[PET-OMAD-S (machine-learned potential)] Sc₂MoAl₂Ga (space group C2/m, no. 12): lowest q = 0 optical phonon frequency ν_opt (minus sign if imaginary) = 94.17 cm-1
[r²SCAN] cadmium diphosphide (space group Pna2₁, no. 33), uniaxial strain ∥ [010]: -1%: lowest q = 0 optical phonon frequency ν_opt (minus sign if imaginary) = 57.62 cm-1, relative permittivity ε_r (electronic contribution, averaged over directions) = 8.764, directionally averaged long-wavelength refractive index = 2.960; vs lab value: unstrained CdP2 (P43212): refractive index 3.281 (single crystal, at 632.8 nm, along c, 293 K); unstrained CdP2 (tetragonal): electronic permittivity 8.1 (single crystal, in the basal plane, 300 K, infrared reflectivity oscillator fit)